Compound & Space group & System & experiment & Theory & Remark & Volume [Å³ per atom] \\
\hline
2H-SiGe & - & -2.4% biaxial strain parallel to (11-20) & - & LAK & - & 21.1 \\
Ni$_{2}$ThGe$_{2}$ & I4/mmm & - & - & PBEsol & - & 16.4 \\
Hf3N2O3 & Cmcm & -2.25% uniaxial strain along [100] & - & PBEsol & - & 13.7 \\
Ti2CO & R-3m & - & - & MACE-MPA-0 (machine-learned potential) & - & 10.1 \\
PbNi3Mn4O12 & R-3 & - & - & PBE+U & - & 10.3 \\
BeGeS$_{3}$ & R3m & - & - & LDA & - & 17.5 \\
EuCaMn4P4 & P2/m & +1.6% biaxial strain in the (001) plane & - & MACE-MPA-0 (machine-learned potential) & - & 17.4 \\
SrCaNb2O6 & P4/mmm & - & - & MACE-MPA-0 (machine-learned potential) & - & 13.4 \\
CuCoTa$_{2}$ & P4/mmm & - & - & PBEsol & - & 14.0 \\
Mg6Zn2BN & P4/mmm & - & - & MACE-MPA-0 (machine-learned potential) & - & 16.7 \\
SrNbNi2Ga2 & Imm2 & at 0.5 GPa & - & SevenNet-0 (machine-learned potential) & - & 17.8 \\
Sn2Ge5C & P3m1 & - & - & GFN1-xTB (tight binding) & - & 22.4 \\
InTlS$_{2}$-III & - & -1% biaxial strain parallel to (11-20) & unstrained InTlS2 (P63/mmc): volume = 23.63 Å³/atom (diffraction) & PBEsol & - & 22.9 \\
rhombohedral TiBaO$_{3}$ & - & ε_[0001] = +0.8%, uniaxial & unstrained TiBaO3 (R3m): volume = 12.85 Å³/atom (diffraction) & CHGNet 0.3.0+D3(BJ) (machine-learned potential) & - & 13.2 \\
NiPdPtFe & Pmmm & -4.5% biaxial strain parallel to (010) & - & PBEsol & - & 12.5 \\
RuBiO$_{3}$ & R3c & +0.5% biaxial strain parallel to (0001) & - & PBE & - & 12.4 \\
Ga$_{4}$As$_{3}$Bi & Pmm2 & - & - & PET-OMat-S (machine-learned potential) & - & 26.1 \\
MoVC & P3m1 & -0.5% biaxial strain parallel to (11-20) & - & SevenNet-l3i5 (machine-learned potential) & - & 11.8 \\
InScAl2O6 & P21/c & -1% biaxial strain in the (001) plane & - & PET-MAD-S 1.6 (machine-learned potential) & - & 10.7 \\
Sn$_{2}$GeSiO$_{8}$ & Cmmm & ε_[010] = -0.75%, uniaxial & - & PBEsol & - & 10.3 \\
GaCuBaP$_{2}$ & I-4m2 & - & - & PBEsol & - & 19.9 \\
GaIn$_{3}$N$_{3}$As & P3m1 & +2% biaxial strain parallel to (11-20) & - & PBE & - & 18.1 \\
Al$_{4}$GaAs$_{5}$ & R3m & - & - & PET-OMat-S (machine-learned potential) & - & 23.6 \\
Fe & I4/mmm & - & Fe (Im-3m): volume = 11.84 Å³/atom (diffraction) & PET-OMat-S (machine-learned potential) & doubtful & 10.3 \\
Mo$_{2}$W$_{5}$ & C2/m & -0.8% biaxial strain parallel to (010) & - & PBE & - & 15.9 \\
Pd$_{3}$Ti$_{3}$GeSi$_{2}$ & P-62m & - & - & PET-OMat-S (machine-learned potential) & - & 15.4 \\
MnS & R-3m & - & MnS (F-43m): volume = 21.95 Å³/atom (diffraction) & vdW-DF-cx & - & 16.2 \\
NiY$_{2}$Si$_{3}$ & P-6m2 & - & - & PET-OMat-S (machine-learned potential) & - & 18.5 \\
RuCo2Si3 & P4/mmm & - & - & PBEsol & - & 11.1 \\
InRbSe & Cmcm & - & - & WC & - & 31.0 \\
PbLiN & P4$_{2}$/mmc & at a pressure of 4.5 GPa & - & PET-MAD-S 1.6 (machine-learned potential) & - & 15.9 \\
Nb$_{4}$Fe$_{4}$Si$_{7}$ & I4/mmm & - & - & PBE & - & 13.3 \\